DFT results

| Compound | Space group | System | experimental value | Method | Remark | Result |
|---|---|---|---|---|---|---|
| ZrNi4Sb | F-43m | -1.2% biaxial strain in the (001) plane | - | PET-OMat-S (machine-learned potential) | - | volume 13.8 Å³/atom |
| ZnNiO₂ | R3m | uudd state | - | hybrid DFT (HSE06) | - | largest spin moment on one atom 1.720 μB |
| TaSn₂SSe₅ | P3m1 | ε_biax = -0.75% in the (0001) plane | - | r2SCAN+D3(BJ) | - | lattice constant a 3.663 Å; lattice constant c 18.61 Å; density 6.492 g/cm³; mean distance to the nearest neighbour 2.634 Å; shortest distance from Sn to its first shell of neighbours 2.577 Å; longest distance from Sn to its first shell of neighbours 2.669 Å |
| Ti₂WMoCo₈ | P3m1 | strained +5.4% in shear between [0001] and [11̄00] | - | DFT (r2SCAN) | doubtful | mean distance to the nearest neighbour 2.422 Å; shortest distance from Co to its first shell of neighbours 2.312 Å; longest distance from Co to its first shell of neighbours 2.420 Å |
| HfCo₂Ga | P4/mmm | - | - | PBEsol+DMFT | - | largest lasting moment of a d shell in the paramagnet 0.194 μB; largest instantaneous moment of a d shell 1.411 μB; mass enhancement of the quasiparticles 1.337 |
| Mg3LiAg2 | P4/mmm | - | - | MN12-SX | - | density of states within about 0.2 eV of the Fermi level 0.277 states/eV per atom |
| BaCa5O6 | C2/m | - | - | rigid-ion Morse (force field) | without LO-TO splitting | highest zone-center phonon frequency 551 cm-1 |
| SrPt2SbGe | P4/nmm | - | - | DFT-PBEsol | - | formation energy -0.77 eV/atom |
| Sc₅Cu₄Al | P4/mmm | - | - | DFT-PBEsol | - | bulk modulus 94 GPa |
| Cr₂NiZn | P4/mmm | - | - | HSE03 | - | calculated band gap 0.00 eV |
| Ba₆SnO₈ | Fm3̄m | - | - | DFT (LDA) | - | formation energy -2.64 eV/atom |
| CdZn₃S₂Se₂ | Cmm2 | - | - | MACE-MPA-0 (machine-learned potential) | - | formation energy -0.72 eV/atom |
| YAuOS | Cmme | - | - | DFT (r2SCAN) | doubtful | hole mass (harmonic mean over directions) 0.333 m_e |
| SnSiN2 | Ima2 | at 10 GPa | - | hybrid DFT (HSE06) | - | calculated band gap 0.64 eV |
| CsGeO6Br | P312 | - | - | LC-ωPBE | - | calculated band gap 9.07 eV |
| PdPtIn₃ | P2/m | - | - | DFT (r2SCAN) | - | volume 20.1 Å³/atom |
| PdNiGe₂ | P2₁/m | P = 12 GPa | - | DFT-PBEsol | - | calculated band gap 0.00 eV |
| CsRbZn2SbP | P-3m1 | - | - | HSEsol | - | volume 30.5 Å³/atom |
| MnGeSb₂O₈ | Cmmm | - | - | DFT-PBEsol | not the ground state | volume 11.1 Å³/atom |
| BaCdPCl | R3m | - | - | DFT-PBEsol | - | mean electron effective mass 0.18 m_e |
| kesterite Cu₂ZnSiS₄ | I4̄ | - | - | TASK | - | mean electron effective mass 0.34 m_e |
| C₁₂H₁₂Cl₄N₂Pd | P1̄ | - | - | PBEsol+DMFT | - | largest lasting moment of a d shell in the paramagnet 0.022 μB; largest instantaneous moment of a d shell 0.826 μB |
| hexagonal GeSb4Te7 | P-3m1 | - | a = 4.21, c = 23.65 Å (hexagonal), density = 6.503 g/cm³ (trigonal, calculated from lattice parameters) | r2SCAN+rVV10 | - | lattice constant a 4.275 Å; lattice constant c 24.09 Å; density 6.326 g/cm³; mean distance to the nearest neighbour 3.010 Å; shortest distance from Sb to its first shell of neighbours 2.998 Å; longest distance from Sb to its first shell of neighbours 3.178 Å |
| SeO₃ | R3̄c | - | SeO3 (P-421c): volume = 15.32 Å³/atom (diffraction) | PET-MAD-S 1.6 (machine-learned potential) | - | volume 9.4 Å³/atom |